First-principles data

Au<sub>4</sub>Si (I-42m, No. 121), -1.5% uniaxial strain parallel to [110] / PET-OMat-S (machine-learned potential) / elastic strain energy 0.418 meV atom⁻¹ / stress along the uniaxial loading direction (positive for tension) -0.465 GPa
CdAlInGeSbAs<sub>3</sub> (P1, No. 1) / r²SCAN / average nearest-neighbor distance around Al (CN = 4) 2.517 angstrom
CaAgSeCl (R-3m, No. 166), (0001) in-plane biaxial strain of +3% / rVV10 / elastic strain energy 5.671 meV atom⁻¹ / mean biaxial stress (tension positive) 1.179 GPa
ScMo<sub>5</sub> (C2/m, No. 12), (001) in-plane biaxial strain of -1.5% / HSE06 / electronic density of states near the Fermi level (within about 0.2 eV) 0.543 states/eV per atom / elastic strain energy 9.647 meV atom⁻¹ / mean biaxial stress (tension positive) -6.640 GPa
SrAg<sub>2</sub>S<sub>2</sub> (P-3m1, No. 164) / LDA (remark: without LO-TO splitting) / top zone-centre optical mode 271 cm-1
wolframite-type gallium tantalate / HSE06 / computed E<sub>g</sub> 5.17 eV; vs observed: band gap 4.61 eV (powder, diffuse reflectance)
PtCo<sub>2</sub>NiGe<sub>2</sub> (Pmm2, No. 25) / r²SCAN (remark: doubtful) / volume per atom 13.1 Å³/atom
K<sub>2</sub>CrOCl<sub>5</sub> (Cm, No. 8) / PBEsol+SOC / maximum local spin moment 1.072 μ_B / maximum absolute local orbital moment 0.014 μ_B
Cu<sub>5</sub>Si (pentacopper silicide) (P-62m, No. 189) / GGA-PBEsol / minimum optical phonon frequency ω<sub>min</sub> at the Γ point (imaginary modes negative) 125.0 cm-1 / phonon resistivity ρ<sub>ph</sub> perpendicular to c at room temperature 7.902 micro-ohm cm / ρ<sub>ph</sub>(300 K) along c 4.881 micro-ohm cm / electron-phonon coupling strength λ 0.306 / electronic MFP λ<sub>e</sub> (T = 300 K) 13.41 nm
CsTlGeCl<sub>5</sub>Br (Imm2, No. 44) / PET-MAD-S 1.6 (machine-learned potential) / G<sub>Hill</sub> 7.04 GPa / polycrystalline Young's modulus (Hill) 18.22 GPa / Poisson's ratio (Hill) 0.294 / longitudinal sound velocity v<sub>l</sub> (polycrystalline) 2.392 km s⁻¹ / transverse elastic wave velocity in the polycrystal 1.291 km s⁻¹ / Debye temperature Θ<sub>D</sub> from the average sound velocity 139.4 K
NbCoNiAl (F-43m), at 3 GPa / HSE06 / magnetization M 0.62 Bohr magnetons per atom
In<sub>2</sub>Ga<sub>4</sub>AsP<sub>3</sub>BiSb (C2, No. 5) / HSE06 / volume per atom 25.6 Å³/atom